GGA-PBEsol run on LiYS2 in I41/amd, #141 finished: maximum phonon frequency at Γ (simulation cell) = 292.6 cm⁻¹
r2SCAN+rVV10 run on FeRhCoSi in F-43m, -1% uniaxial strain along [001] finished: magnetization M = 1.4 μB per atom
LDA run on MnSnN2 in I-42d, #122 (remark: not the ground state) finished: magnetization M = 1.2 μB per atom
MS-B86bl run on CrO in P42/mmc, #131 (remark: not the ground state) finished: DOS within ~0.2 eV of EF = 0.282 states/eV per atom, ⟨vF⟩ = 4.694 10⁵ m/s, spin polarisation near the Fermi level = -36.30 %, largest on-site spin moment = 3.207 Bohr magnetons
PET-OMat-S (machine-learned potential) run on ReAlPb in I4mm, #107 finished: lowest q = 0 optical phonon frequency ν_opt (minus sign if imaginary) = 94.68 cm⁻¹
GW (G0W0@PBEsol) run on CaMoO4 in Cmcm, #63 finished: calculated bandgap energy = 6.1 eV; vs lab value: CaMoO4 (I41/a): band gap = 4.76 eV (single crystal, optical absorption edge)
r²SCAN run on HfNi2Si2 in I4/mmm, #139, at 15 GPa finished: volume per atom = 12 Å3/atom
SevenNet-0 (machine-learned potential) run on Ba3MgO in Pm-3m, #221, -1% biaxial strain in the (001) plane finished: lowest q = 0 optical phonon frequency ν_opt (minus sign if imaginary) = 50.63 cm⁻¹
PBEsol+DMFT run on C54 TiSi2 finished: maximum PM-phase persistent d-shell moment = 0.075 Bohr magnetons, largest instantaneous d-shell moment m_inst = 1.639 Bohr magnetons, quasiparticle mass enhancement 1/Z = 1.093
r²SCAN run on RbIF6 in R-3, #148 finished: electron band mass = 2.59 m0
HSE run on YPdP in P63/mmc, #194, +1% biaxial strain in the (0001) plane finished: strain-induced change in total energy = 3.652 meV/atom, half-trace of the in-plane stress tensor (compression negative) = 3.053 GPa
r²SCAN run on GeSi4C4Sn in I-4, #82, +0.75% uniaxial strain along [001] finished: unit-cell edge length a = 7.414 Å, length of lattice vector c = 4.792 Å, density = 4.435 g/cm^3, mean NN distance = 1.983 Å, shortest Si–X distance (X in the first shell) = 1.917 Å, distance from Si to its farthest first-shell neighbor = 1.937 Å